Computed values

LDA gives InCsSeTe [Pmm2, No. 25] a volume of 40.6 Å³ per atom.

GGA-PBE predicts that CdMgTe₂ [P3m1, No. 156] has a volume of 35.4 Å³ per atom.

PET-MAD-S 1.6+D3(BJ) (machine-learned potential) predicts that SnZrO3 [R3m] has a volume of 14.5 Å³ per atom.

GFN1-xTB (tight binding) gives W2Mo2S5Se3 [P3m1] (remark: doubtful: it relaxed to a cell whose proportions differ from the given one's by over 8%) a volume of 18.0 Å³ per atom.

GGA-PBE gives Ti₂PbCaO₆ [P4/mmm, No. 123] a volume of 12.1 Å³ per atom.

PET-MAD-S 1.6 (machine-learned potential) gives ZnPtSeTe [P4/mmm, No. 123] a volume of 20.5 Å³ per atom.

GGA-PBE gives SnSiO4 [Cmmm] a volume of 10.3 Å³ per atom.

GGA-PBE gives InTi₃N₄ [Pm3̄m, No. 221] a volume of 10.6 Å³ per atom.

PBE+D3(BJ) predicts that InB7N8 [Imm2] has a volume of 10.3 Å³ per atom.

GGA-PBE predicts that potassium hexachlorotungstate(IV) [Fm3̄m, No. 225] ((001) plane strained biaxially by +0.5%) has a volume of 27.8 Å³ per atom.

r²SCAN predicts that LiAgGa2 [Fm-3m] has a volume of 16.1 Å³ per atom.

GGA-PBEsol gives B2 AuZn a volume of 15.3 Å³ per atom. In the lab, AuZn (Pm-3m) shows a volume of 15.48 Å³/atom (diffraction).

GGA-PBE gives Ag₂LiGe [Fm3̄m, No. 225] a volume of 16.7 Å³ per atom. Experiment gives it a volume of 15.82 Å³/atom (diffraction).

revTPSS predicts that face-centered cubic lutetium has a volume of 27.9 Å³ per atom. As measured, Lu (P63/mmc) has a volume of 29.69 Å³/atom (diffraction).

AM05 gives AlGaNSb [Pmm2, No. 25] a volume of 18.4 Å³ per atom.

PET-OMat-S (machine-learned potential) predicts that Al₂FeLa₃O₉ [P4/mmm, No. 123] ((001) plane strained biaxially by +2.4%) has a volume of 11.7 Å³ per atom.

LDA predicts that Al₂In₂PSb₃ [R3m, No. 160] has a volume of 28.8 Å³ per atom.

r2SCAN+rVV10 gives yttrium hexaboride [Pm3̄m, No. 221] a volume of 9.7 Å³ per atom.

GGA-PBE gives Al₅Ga₂InN₈ [P4̄2m, No. 111] ((001) plane strained biaxially by -1%) a volume of 11.4 Å³ per atom.

GFN1-xTB (tight binding) gives Si5C [I-4m2] (-2% uniaxial strain along [001]) a volume of 17.7 Å³ per atom.

GGA-PBE gives GaAlAs2 [Pmn21] a volume of 23.6 Å³ per atom.

MACE-MPA-0 (machine-learned potential) gives strontium manganite [Pm3̄m, No. 221] (remark: not the ground state) a volume of 11.7 Å³ per atom. Experiment gives SrMnO3 (P63/mmc) a volume of 11.64 Å³/atom (diffraction).

GGA-PBE gives zirconium germanate [I4̄m2, No. 119] ((110) plane strained biaxially by +3%) a volume of 13.3 Å³ per atom. When unstrained ZrGeO4 (I41/a) is measured, the volume is 10.41 Å³/atom (diffraction).

r2SCAN+rVV10 gives AgMn [Pm3̄m, No. 221] (remark: not the ground state) a volume of 16.4 Å³ per atom.

rigid-ion Morse (force field) predicts that MgZnO2 [R-3m] (+1% uniaxial strain along [1-100]) has a volume of 9.3 Å³ per atom.

GGA-PBE predicts that Sn2ZrTiO6 [Pmm2] has a volume of 14.5 Å³ per atom.

GGA-PBEsol gives Cd₆S₄SeTe [P3m1, No. 156] a volume of 26.7 Å³ per atom.

GGA-PBEsol predicts that rock-salt ScS [Fm-3m] (-1.5% biaxial strain in the (110) plane) has a volume of 16.8 Å³ per atom. Experiment gives unstrained ScS (Fm-3m) a volume of 17.23 Å³/atom (diffraction).

r²SCAN gives 2H-silver cobalt oxide [P6₃/mmc, No. 194] ((0001) plane strained biaxially by +1.5%) a volume of 11.1 Å³ per atom.

PBE+D3(BJ) gives silver antimony sulfide [R3̄m, No. 166] a volume of 20.9 Å³ per atom. As measured, AgSbS2 (C2/c) has a volume of 23.17 Å³/atom (diffraction).

MACE-MPA-0 (machine-learned potential) gives Zr3Ta5C8 [R-3m] (+0.8% uniaxial strain along [0001]) a volume of 11.8 Å³ per atom.

PET-MAD-S 1.6+D3(BJ) (machine-learned potential) predicts that NbTaN₂ [Imm2, No. 44] has a volume of 10.7 Å³ per atom.